First-principles data

Calculations on CaBiO2I [Cmcm] with HSE06 hybrid DFT yield a computed VBM–CBM gap of 3.8 eV.
Calculations on a phosphorus-on-copper substitution in stannite copper cadmium tin selenide (doped with 25% phosphorus) with M08-HX yield a computed width of the largest electronic gap close to EF of 2.672 eV and a computed energy of the lowest unoccupied state relative to the highest occupied state of 2.672 eV. As measured, undoped Cu2CdSnSe4 (I-42m) has a band gap of 0.96 eV.
Calculations on the (010) surface of Sr3Au2Ga4 [C2/m] (6.7 Å film) with HSE06 hybrid DFT yield a computed VBM–CBM gap of 0.0 eV.
Calculations on the (11-20) surface of ZnAlAsSe [R3m] (6.0 Å film) with MACE-MPA-0 (machine-learned potential) yield a surface energy γ of 0.5 J m-2.
With HSE06 hybrid DFT, we obtain for the (111) surface of Ni2Si (dinickel silicide) [Fm-3m] (thickness t = 6.1 Å) a computed VBM–CBM gap of 0.0 eV. As measured, bulk Ni2Si (Pnma) has a band gap of 0 eV (metallic, no gap).
Calculations on a neutral helium interstitial defect in Cr2Ru [Fd-3m] (Ru-rich environment, 24 atoms per supercell) with r2SCAN-L (remark: doubtful: it includes the strain energy of another functional's geometry) yield an energy of formation of 5.1 eV.
Calculations on the Mg2Zn3SSe4(010) surface [Imm2] (thickness t = 8.1 Å) with HISS yield a computed smallest direct gap of 3.571 eV.
Calculations on a neutral native iron interstitial in Sr2Fe2OSe2F2 [I4/mmm] (36 atoms per supercell) with r2SCAN meta-GGA yield a largest host-atom relaxation distance of 1.126 angstrom.
Calculations on a neutral Se vacancy (site 1 of 4) in Ta2MoSe4Te2 [P3m1] (36-atom cell) with HSE12s (remark: doubtful: the cells may differ in a second way, such as a distortion that only some of them made, so their differences needn't come from the stated change) yield a D(E) averaged from about 0.4 eV below to about 0.4 eV above EF of 0.328 states/eV per atom.
Calculations on a neutral vacancy on the oxygen sublattice in LiMnO2 (lithium manganese dioxide) [Fddd] (vs. pure elements, 32 atoms/cell) with HSE06 hybrid DFT (remark: doubtful: it includes the strain energy of another functional's geometry) yield an energy of formation of 3.9 eV.
With r2SCAN meta-GGA, we obtain for Fe2Ir3 [R-3m] a volume of 14 A^3/atom.
Calculations on a neutral copper interstitial defect in InGa3As4 [Pmm2] (vs. pure elements, 32 atoms/cell) with r2SCAN+D4 (remark: doubtful: the cell, or its vacuum, may be too small for this result) yield an energy of formation of 2.2 eV.
Calculations on NbVMo2F12 [I4/mmm] with DFT (PBEsol) (remark: not the ground state; doubtful: two programs disagree under PBEsol) yield a D(E) averaged from about 0.4 eV below to about 0.4 eV above EF of 0.488 states/eV per atom, an electron spin polarization in an energy window around EF of 4.98 % and a largest local spin magnetic moment μ_spin of 2.251 μ_B.
With r2SCAN+rVV10, we obtain for the CaNiIn2(001) surface [Cmcm] (thickness t = 11.3 Å) a work function φ of 4.2 eV.
Calculations on Ca2Pd4AlGe3 [P-4m2] with HSE06 hybrid DFT yield a D(E) averaged from about 0.4 eV below to about 0.4 eV above EF of 0.407 states/eV per atom.
With r2SCAN meta-GGA, we obtain for a nitrogen-on-oxygen substitution (next to 3 Co and 1 Cu) in Cu2CoCrO4 [C2/m] (1 out of 16) a largest local spin magnetic moment μ_spin of 2.514 μ_B.